Simulation summary

MgZnF4 (space group P-421m), +2% biaxial strain in the (001) plane by PBE → lattice constant a 4.838 Å, lattice constant c 6.182 Å, density 3.802 g/cm³, mean distance to the nearest neighbour 2.027 Å, shortest distance from F to its first shell of neighbours 2.017 Å, longest distance from F to its first shell of neighbours 2.097 Å
orthorhombic lanthanum orthotantalate (space group Cmc2_1, orthorhombic) by HSE06@PBE → calculated band gap 5.2 eV
monoclinic AlGa3N4 (space group Cm, monoclinic), +3% uniaxial strain along [001], other dimensions held by PBEsol → calculated smallest direct gap 2.137 eV; vs expt.: AlGa3N4 (alloy, P63mc): band gap = 3.95 eV (film, 106 nm, 300 K, spectroscopic ellipsometry)
rhombohedral CuCo (space group R-3m, rhombohedral), -0.75% uniaxial strain along [11-20] by MEAM (force field) → volume 12 Å³ per atom
Cd3ZnS3Se (space group P3m1) by HSE06@PBE → calculated band gap 2.0 eV
cubic PbZrSr2O6 (space group Fm-3m, cubic), on the lattice of Ba2ZrPbO6 by PBE (remark: doubtful) → hole mass (harmonic mean over directions) 1.306 m_e
Fe2Co3Ni3 (space group P-4m2) by r²SCAN → density of states within about 0.2 eV of the Fermi level 0.592 states/eV per atom, spin polarisation near the Fermi level -58.68 %, largest spin moment on one atom 2.943 μB
cubic potassium hexachloromolybdate(IV) (space group Fm-3m, cubic), +0.75% biaxial strain in the (111) plane by PET-OMat-S (machine-learned potential) → energy relative to the unstrained cell 0.204 meV/atom, mean in-plane stress, positive in tension 0.157 GPa